compound, symmetry, system, method, remark, result, experiment
Ti2Ru3Ni2Al3, P4mm, -, PBEsol+DMFT, -, theoretical E_g 0.00 eV, -
Ag2HgSiS4, "Pmn21, #31", "biaxially strained by -4.5% in the (001) plane, cell otherwise fixed", DFT-HSE06, -, E_onset (α = 10 μm⁻¹) 3.442 eV; reflectance (589 nm) 19.69 %; RI at 589 nm 2.596; k (589 nm) 0.015; RI at 193 nm 2.532; k (193 nm) 1.378, -
Ba2LaBiO6, "R-3, #148", -, DFT-HSE06, -, CBM effective mass 0.49 mₑ, -
ScPd2Ga, "Cmcm, #63", -, MACE-MPA-0 (machine-learned potential), -, mean atomic volume 16.9 Å3/atom, ScPd2Ga (Fm-3m): volume = 15.97 Å³/atom (diffraction)
CdSnSTe, P2/m, -, DFT-r2SCAN, -, density of states within about 0.2 eV of the Fermi energy 0.166 states/eV per atom, -
Cr2Hf2C3, R3m, -, DFT-r2SCAN, -, a-axis lattice constant 3.171 Å; c 27.60 Å; crystal density 10.30 g/cc; ⟨d_NN⟩ 2.094 Å; minimum distance from C to its nearest neighbors 1.895 Å; maximum distance from C to its first-shell neighbors 2.304 Å, -
Ni5Ge, "Cmme, #67", magnetic moments reversed on every other (110) plane, DFT-PBEsol, -, mean atomic volume 10.7 Å3/atom, -
SrZnF4, "Cmcm, #63", -, DFT-r2SCAN, doubtful, directionally averaged hole effective mass (harmonic mean) 2.645 mₑ, -
PbTeO3, "P21/c, #14", -, mTASK, -, directionally averaged hole effective mass (harmonic mean) 1.291 mₑ, -
Lu2Br5, "P21/m, #11", uniaxially strained by -3% along [010], HSE06+D3(BJ), -, theoretical E_g 0.00 eV, -
double perovskite Ba2MnWO6, Fm-3m, -, DFT-r2SCAN, not the ground state, mean atomic volume 13.9 Å3/atom, -
KNaBeGeI6, R3, -, DFT-r2SCAN, -, mean atomic volume 41.5 Å3/atom, -
C4H4Br2, "P-1, #2", -, r²SCAN+D4, doubtful: it includes the strain energy of another functional's geometry, E_f -0.01 eV per atom, -
ZnSiN2, "R3m, #160", at the lattice parameters of ZnGeN2, PET-MAD-S 1.6 (machine-learned potential), -, lowest zone-center optical phonon frequency (negative if imaginary) 183.8 cm-1, -
TeSe3O8, Pm, +1% uniaxial strain along [010], HSE06+BSE, -, median photon energy of the optical transitions 6.428 eV, -
ZrPd4Au4, "I4/mmm, #139", -, PET-OMat-S (machine-learned potential), -, lowest zone-center optical phonon frequency (negative if imaginary) 73.54 cm-1, -
Pb4CdS3Se2, "I4/mmm, #139", uniaxially strained by -1.2% along [001], GW (G0W0 from r²SCAN), -, theoretical minimum vertical band gap 1.054 eV, -
C8H2Cl4O4, "C2/m, #12", external pressure of 4.5 GPa, HSE06+D3, -, theoretical E_g 4.29 eV, -
Pd8Si2Bi, "C2/m, #12", -, DFT-HSE06, -, theoretical E_g 0.00 eV, -
Ta2O5, "Pbam, #55", uniaxially strained by +2% along [100], PET-OMAD-S+D3(BJ) (machine-learned potential), doubtful: it relaxed to a cell whose proportions differ from the given one's by over 8%, strain energy 0.532 meV atom⁻¹; uniaxial stress σ (positive in tension) 0.626 GPa, -
YFe2NiGa4, "R-3m, #166", -, DFT-r2SCAN, -, elastic stiffness coefficient c13 62.39 GPa; elastic stiffness coefficient c33 136.1 GPa; elastic stiffness coefficient c44 45.12 GPa; largest atomic spin magnetic moment 2.599 μ_B; VRH Poisson's ratio 0.324; v_L (polycrystal) 4.739 km/s, -
Ca6SO2Cl6, "P-31m, #162", -, SevenNet-l3i5+D3(BJ) (machine-learned potential), -, shear modulus (VRH average) 14.66 GPa; Hill-averaged Young's modulus 38.11 GPa; elastic stiffness coefficient c11 69.86 GPa; elastic stiffness coefficient c12 30.24 GPa; elastic stiffness coefficient c13 15.39 GPa; elastic stiffness coefficient c33 40.45 GPa, -
K4Te3Se, "Pm, #6", -, DFT-PBEsol, -, directionally averaged hole effective mass (harmonic mean) 0.531 mₑ; shear modulus (VRH average) 10.24 GPa; Hill-averaged Young's modulus 25.68 GPa; median photon energy of the optical transitions 2.959 eV; VRH Poisson's ratio 0.254, -
Al3B3Sb4As2, "P3m1, #156", -, PET-OMAD-S (machine-learned potential), -, E_f 0.22 eV per atom, -
Sc4RuCu2Zn, R-3m, -, MACE-MPA-0 (machine-learned potential), -, elastic stiffness coefficient c44 44.18 GPa; VRH Poisson's ratio 0.281; v_L (polycrystal) 5.181 km/s; polycrystalline transverse sound velocity 2.859 km/s; Debye temperature (elastic) 365.8 K, -
NaAlSiTe4, "I-4, #82", -, vdW-DF2, -, mean atomic volume 37.7 Å3/atom, -
Mg2LaTaO6, "R-3, #148", "+3% strain along [11-20], no Poisson relaxation", DFT-HSE06, -, CBM effective mass 0.84 mₑ, -
LaPdIn, "P-6m2, #187", -, DFT-HSE06, -, theoretical E_g 0.00 eV, -
TiPdNi4, "F-43m, #216", uniaxially strained by -1.2% along [001], DFT-PBEsol, -, mean atomic volume 11.7 Å3/atom, -
YSc2ZnN, "P4/mmm, #123", -, mBEEF, -, density of states within about 0.2 eV of the Fermi energy 0.664 states/eV per atom, -
Ca2ScBiSn2O9, "Cmmm, #65", -, DFT-PBEsol, -, E_f -2.21 eV per atom, -
MnP-type MoAs, Pnma, +4.5% shear strain between [001] and [010], WC, -, theoretical E_g 0.00 eV, -